Simulation summary

VASP (PBEsol) predicts that GaAs, doped with 10^20.18 cm⁻³ Be, grown at 900 °C with anion share 0.5 (remark: in holes, at the solubility limit) has a log10 doping limit (cm⁻³) of 20.77.
r2SCAN predicts that PbZnF6 (space group R-3, No. 148) has a ΔH_f of -2.3 eV atom⁻¹.
r2SCAN predicts that Lu3Zr4Pd8 (space group I4mm, No. 107) has a crystallographic density D_x of 10.20 g/cm3, a decomposition energy (negative if stable) of 25 meV atom⁻¹, an atomisation energy per atom of 5.36 eV atom⁻¹ and an electronic DOS g(E_F) of 0.48 per eV per atom.
PBE gives the Si(NH)–Si dimer capped with H2N– on the left and –H on the right a ΔE(strain + steric) of 1.03 eV per dimer and an ionisation potential of 3.29 eV.
an optimally tuned hybrid with spin-orbit coupling gives LaTeCl (space group Pmmn, No. 59) a theoretical electronic band gap of 2.9 eV.
r2SCAN predicts that Mg2BeF6 (space group P-31m, No. 162) has a shear modulus of 60 GPa and a modulus of elasticity in tension of 155 GPa.
r2SCAN gives TlEr3(C2O4)2(HPO3)4·8H2O (space group P1, No. 1) (remark: 4f moments left out) a magnetic moment per atom of 0.0 μB/atom.
HSE06, with the vacuum from r²SCAN+rVV10 gives the 2H-AuAlO2 (10-10) surface (against: TiO2) a HSE06 ionization potential of 5.47 eV and a depth of the HSE06 conduction band minimum below the vacuum level of 3.68 eV.
r2SCAN predicts that ZrAs2O7 (space group P21/c) has an optical dielectric constant calculated with r2SCAN of 2.98.
r²SCAN+rVV10 gives LiThSnSb (space group P4/nmm, No. 129) a magnetic moment per atom of 0.0 μB/atom.
r²SCAN+rVV10 gives a (001) slab of TlCl3 (thallium(III) chloride) (space group Pnnm, No. 58) a specific surface energy of 0.3 J m⁻².
Our DFT code (PBEsol) predicts that MoS2: monolayer MoS2 with 1 Mo, 1 O and 2 H added, structure ce7482 has an energy difference ΔE with respect to the starting configuration of -2.02 eV.
r2SCAN gives Ca4PtO6 (space group C2/m) a V/N of 14 Å^3/atom. Experiment gives Ca4PtO6 (R-3c) a volume of 12.87 Å³/atom (296 K, diffraction).
r2SCAN gives CaHPO4 (dicalcium phosphate) (space group C2, No. 5) a V/N of 11 Å^3/atom. In experiments on CaHPO4 (P1), the volume is 11.05 Å³/atom (diffraction).
HSE (25% exact exchange, 33% in cubic BN) with charged-cell correction gives BP, doped with 10^18.2 cm⁻³ Be, grown at 1100 °C with anion share 0.45 an acceptor energy level of 0.0820 eV.
r2SCAN gives NdCuOSe (space group P4/nmm, No. 129) a shear modulus of 34 GPa and a modulus of elasticity in tension of 91 GPa.